We ran r2SCAN+U on SrCr2O4 [P2/c] and found that its E_f is -2.6 eV atom⁻¹.
We ran r2SCAN on AuCd₄ [Im3̄m] and found that its calculated band gap E_g is 0.0 eV.
We ran r2SCAN on Mg3Hf2Ta2S8 [Cm] and found that its G is 73 GPa and its E-modulus is 178 GPa.
When Na3Cu2OsO6 [C2/m] is calculated with r2SCAN, the E_f is -1.3 eV atom⁻¹.
We ran r2SCAN+rVV10 on ScSn₂F₇ [Cmcm] and found that its net spin moment is 0.0 Bohr magnetons per atom.
We ran r2SCAN on Ba₂SnTcO₆ [P4/mmm] and found that its E_f is -2.4 eV atom⁻¹.
We ran r2SCAN on Sr₃Rh₄As₄ [R3] and found that its E_f is -0.8 eV atom⁻¹.
When BaBeTe2 [C2/c] is calculated with r2SCAN, the net spin moment is 0.0 Bohr magnetons per atom.
We ran r2SCAN on Sc₅In₃ [R3̄m] and found that its calculated band gap E_g is 0.0 eV.
When V₅Ge₃B [P6₃/mcm] is calculated with PBE, the E_f is -0.5 eV atom⁻¹.
We ran PBEsol+DMFT at 600 K with a fixed double counting on TaFeSi [P-62m] (double counting: fixed, kelvin: 600) and found that its relative DMFT spectral weight of the magnetic ions at the poorer gap edge (taken as 0 for no gap or a gap set by a wide band) is 0.0 %.
When CsMgFeS3 [Ama2] is calculated with r2SCAN linear response, mean field, the Néel temperature in the mean-field approximation (linear response) is 1819 K.
When VNi2 [Fd-3m] is calculated with r2SCAN, the G is 110.5 GPa and the E-modulus is 279 GPa.
We ran r2SCAN on ZrMnCoRh [F4̄3m] and found that its E_f is -0.5 eV atom⁻¹.
When LiSrP [P6₃/mmc] is calculated with derived from G0W0 with the Wannier-Mott model (from r2SCAN), the calculated absolute difference between the optical band gap and 3.9 eV is 1.41 eV.
When Rb₂Pt₇ [P3̄m1] is calculated with r2SCAN, the D_calc is 14.43 g/cc, the cohesive energy E_c is 4.40 eV atom⁻¹ and the DOS(E_F) is 1.05 per eV per atom.
We ran PBE on BiZnO₂I [P4mm] and found that its atomic volume is 21 Å³ per atom.
When Na₂Gd₂HgO₅ [P2₁/m] is calculated with r2SCAN, the G is 30 GPa and the E-modulus is 78 GPa.
As measured, Li2TiO3 (C2/c) has a volume of 8.86 Å³/atom (diffraction). When Li₂TiO₃ [C2/m] is calculated with r2SCAN+U, the atomic volume is 9 Å³ per atom.
We ran r2SCAN+rVV10 on RbKGe₂Cl₆ [R3] and found that its net spin moment is 0.0 Bohr magnetons per atom.
When ThRu₂P₂ [Pnma] is calculated with HSE06, the calculated lowest direct bandgap is 0.67 eV.
When Lu₄Zr₃O₁₂ [R3] is calculated with r2SCAN, the net spin moment is 0.0 Bohr magnetons per atom.
We ran r2SCAN on LiRe₆Ni₆B₆ [R3̄m] (spin-restricted) and found that its atomic volume is 12 Å³ per atom.
We ran r2SCAN on Co₈Te [I4/mmm] and found that its atomic volume is 12 Å³ per atom.
We ran HSEsol on ZnSiP₂ [Pna2₁] and found that its net spin moment is 0.0 Bohr magnetons per atom.
We ran r2SCAN+U on Rb₂NiVF₆ [Fm3̄m] and found that its D_calc is 4.65 g/cc and its energy relative to the most stable decomposition products is 39 meV atom⁻¹.
We ran r2SCAN on LuGa [Cmcm] and found that its E_f is -0.7 eV atom⁻¹.
We ran r2SCAN on Ba₄S₃ [Pm3̄m] and found that its calculated band gap E_g is 0.0 eV.
When FeIBr₂ [C2/c] is calculated with r2SCAN, the largest altermagnetic band splitting is 0.62 eV, the average AM spin splitting is 0.084 eV and the altermagnetic (AM) stabilisation energy ΔE = min(E_non-AM) − min(E_AM) is 26.2 meV per magnetic atom.
We ran HSE06 on RbMnCrSe2 [I-4m2] and found that its net spin moment is 0.0 Bohr magnetons per atom.
When LiCoFeO₄ [Cm] is calculated with r2SCAN (remark: the magnetic order is undecided), the net spin moment is 0.0 Bohr magnetons per atom.
When Ca₂Lu₂Si₂O [I4/mmm] is calculated with r2SCAN, the atomic volume is 22 Å³ per atom.